Calculated properties

Li10Tl2S7 [#156] / r2SCAN+rVV10 / volume 18.1 Å³/atom
Rb2ZnF4 (rubidium tetrafluorozincate) [#62] / r2SCAN+rVV10 / volume 18.2 Å³/atom
NaAgTe [Pnma] / PBE / volume 25.8 Å³/atom
MoSI [#2] / r2SCAN+rVV10 / volume 23.6 Å³/atom
Na3Li5F8 [#22] / PBEsol / volume 9.8 Å³/atom
monoclinic lanthanum tantalate / r2SCAN / volume 13.7 Å³/atom; vs experimental value: volume 13.58 Å³/atom (diffraction)
Ca3ZnSi5O14 [#150] / HSE06 / volume 11.5 Å³/atom
YAu2Al2 [#12], no spin / r2SCAN / volume 20.6 Å³/atom
Hg3SeS2 [#5] / r2SCAN+rVV10 / volume 24.6 Å³/atom
EuNi4Cu [#187] / r2SCAN / volume 13.9 Å³/atom
Ba2BiCuSe4 [#36] / r2SCAN+rVV10 / volume 29.1 Å³/atom
double perovskite La2NiTiO6 / PBE / volume 12.4 Å³/atom
Mn3Fe3BP2 [#189] / r2SCAN / volume 10.9 Å³/atom
Lu2Be3Si3C6 [#157] / r2SCAN / volume 10.8 Å³/atom
SrNdNiO4 [I4mm] / PBE / volume 12.8 Å³/atom
W3S14 [#5], no spin / r2SCAN+rVV10 / volume 23.8 Å³/atom
Na3MgNbO5 [P-1] / r2SCAN / volume 11.3 Å³/atom
PbIBr (lead bromide iodide) [#62] / PBE / volume 40.7 Å³/atom
HfNiAl [#189] / PBE / volume 15.8 Å³/atom
NiF3 [Fd-3m] / r2SCAN+U / volume 15.0 Å³/atom
OsAl2 [#181] / PBE / volume 14.1 Å³/atom
MnV(PO4)2F2 [P-1] / r2SCAN+U / volume 11.9 Å³/atom
KLiMg2P2 [#129] / r2SCANh / volume 21.5 Å³/atom
Na3CuC4 [R-3m] / r2SCAN / volume 18.0 Å³/atom